DFT results

Task: estimate the vdW-DF-C09 result for cubic Cd2Si (Fm-3m) (remark: without LO-TO splitting).
Answer: highest-frequency Γ mode without LO–TO splitting 213 cm^-1

Task: estimate the LDA (VWN) result for Mg2HgZnTe4 (Pmm2) (on the lattice of Cd2HgZnTe4).
Answer: calculated smallest valence-to-conduction band gap at the same k-point 0.736 eV

Q: What does PET-MAD-S 1.6 (machine-learned potential) give for HfZrV2Si2 (I4mm) (on the lattice of HfZrNb2Si2) (remark: without LO-TO splitting)?
A: The highest-frequency Γ mode without LO–TO splitting is 318 cm^-1.

Task: estimate the HSE06+BSE result for cubic CsRbHgTe (F-43m).
Answer: median of the energy distribution of optical transitions 2.689 eV

Task: estimate the PBEsol+DMFT result for tetragonal TiNi2Al (I4/mmm).
Answer: long-time d-shell moment in the paramagnet (maximum over sites) 0.127 Bohr magnetons, highest instantaneous on-site magnetic moment of the d electrons 1.605 Bohr magnetons and mass enhancement m*/m 1.294

Q: What does LAK give for orthorhombic HgBe3S2Se2 (Pmm2) (+1.6% biaxial strain in the (001) plane)?
A: The energy relative to the unstrained structure is 3.414 meV/atom and the average of the two in-plane principal stresses (tension taken as positive) is 1.807 GPa.

As measured, unstrained BAs (cubic (zinc blende), F-43m) has a band gap of 1.82 eV (single crystal, 300 K, UV-visible absorption).
Q: What does DFT (r2SCAN) give for cubic boron monoarsenide (-1.5% uniaxial strain along [001])?
A: The calculated E_gap is 1.08 eV.

Q: What does optPBE-vdW give for CsCuSe (Cmcm)?
A: The frequency of the lowest Γ-point optical mode (negative values denote imaginary frequencies) is 21.72 cm^-1.

Q: What does BEEF-vdW give for triclinic SAt (P-1) (remark: doubtful: it relaxed to a cell whose proportions differ from the given one's by over 8%)?
A: The frequency of the lowest Γ-point optical mode (negative values denote imaginary frequencies) is 41.16 cm^-1.

Q: What does MS-PBEl give for YZrZnCd (I4/mmm)?
A: The calculated E_gap is 0.00 eV.

Q: What does DFT-PBEsol give for HfSiC2 (Cm)?
A: The Debye temperature from elastic constants is 304.8 K.

Task: estimate the DFT (r2SCAN) result for rhombohedral AlB4N5 (R3m) (+1% biaxial strain in the (0001) plane, other dimensions held).
Answer: average nearest-neighbor distance 1.572 angstrom, distance from aluminum to the closest atom in its first coordination shell 1.748 angstrom and distance from Al to its farthest first-shell neighbor 1.885 angstrom

Q: What does MACE-MPA-0 (machine-learned potential) give for tetragonal Mg4HgSeTe4 (I-4)?
A: The cell volume per atom is 33.4 Å3/atom.

In the lab, unstrained CuInSe2 (I-42d) shows a band gap of 1.03 eV.
Task: estimate the r²SCAN0 result for chalcopyrite CuInSe2 (I-42d) (+0.8% biaxial strain in the (110) plane).
Answer: calculated E_gap 1.71 eV

Task: estimate the DFT (r2SCAN) result for orthorhombic InGaAl3Sb5 (Imm2) (remark: without LO-TO splitting).
Answer: highest-frequency Γ mode without LO–TO splitting 335 cm^-1

Task: estimate the hybrid DFT (HSE06) result for MgInAl (Imma) (remark: doubtful).
Answer: density of states N(E) averaged over approximately E_F ± 0.2 eV 0.384 states/eV per atom